First-principles data

r2SCAN+rVV10 run on C₈H₄₀N₄O₁₆P₄ (P2₁/c, No. 14) finished: atomic volume = 8 Å³/atom
r2SCAN meta-GGA run on FeIr6Ga (P4/mmm) finished: atomic volume = 14 Å³/atom
r2SCAN meta-GGA run on CoRh2IrAl4 (R-3m) finished: atomic volume = 13 Å³/atom
r2SCAN meta-GGA run on Li₂ScHfPd₂In₂ (P4̄m2, No. 115) finished: atomic volume = 17 Å³/atom
r2SCAN meta-GGA run on Ca-In compound Ca₃In₂ (C2/c, No. 15) finished: atomic volume = 31 Å³/atom
r2SCAN meta-GGA run on La-Y-Au compound LaYAu₃ (Cmcm, No. 63) finished: atomic volume = 24 Å³/atom
r2SCAN+rVV10 run on rubidium gadolinium selenide RbGdSe₂ (P6₃/mmc, No. 194) finished: atomic volume = 31 Å³/atom [measured: RbGdSe2 (R-3m): volume 30.84 Å³/atom (153 K, diffraction)]
r2SCAN+U run on lithium strontium plutonium bromide LiSrPuBr₆ (P3̄1c, No. 163) finished: atomic volume = 33 Å³/atom
r2SCAN+U run on zinc manganese fluoride Zn₂MnF₆ (R3, No. 146) finished: atomic volume = 13 Å³/atom
r2SCAN meta-GGA run on yttrium rhodium oxide Y₆RhO₁₂ (R3̄, No. 148) finished: atomic volume = 13 Å³/atom
r2SCAN meta-GGA run on V-Mo compound VMo₃ (Fm3̄m, No. 225) finished: atomic volume = 15 Å³/atom
r2SCAN+rVV10 run on cesium potassium gold antimonide CsKAuSb (P2₁/m, No. 11) finished: atomic volume = 37 Å³/atom
r2SCAN meta-GGA run on La-Co-Sn compound La₃Co₃Sn (P6₃/m, No. 176) finished: atomic volume = 25 Å³/atom
r2SCAN meta-GGA run on ordered Pd₂Sb₀.₅As₀.₅ (Cmc2₁, No. 36) finished: atomic volume = 17 Å³/atom
r2SCAN+U run on rubidium plutonium oxide Rb₄Pu₃O₁₀ (P2₁/c, No. 14) finished: atomic volume = 17 Å³/atom
r2SCAN+U+rVV10 run on potassium copper bromide KCuBr₃ (P2₁/c, No. 14) finished: atomic volume = 27 Å³/atom
r2SCAN+rVV10 run on UOAt (P4/nmm, No. 129) finished: atomic volume = 26 Å³/atom
r2SCAN+rVV10 run on francium lutetium selenide FrLuSe₂ (R3̄m, No. 166) finished: atomic volume = 31 Å³/atom
r2SCAN meta-GGA run on Ce₃AgGeS₇ (P6₃, No. 173) finished: atomic volume = 23 Å³/atom
r2SCAN meta-GGA run on BaHfPt (P4/nmm) finished: atomic volume = 28 Å³/atom
r2SCAN+rVV10 run on lanthanum indium sulfide LaInS₂ (P6₃/mmc, No. 194) finished: atomic volume = 29 Å³/atom
r2SCAN meta-GGA run on Ba-Pt-Ga compound BaPtGa₄ (Cmcm, No. 63) finished: atomic volume = 21 Å³/atom
r2SCAN+rVV10 run on C₁₂H₈AgAsF₆N₄S (P1̄, No. 2) finished: atomic volume = 11 Å³/atom
r2SCAN meta-GGA run on Ta-Nb-Zn compound Ta₂NbZn (P2₁/m, No. 11) finished: atomic volume = 17 Å³/atom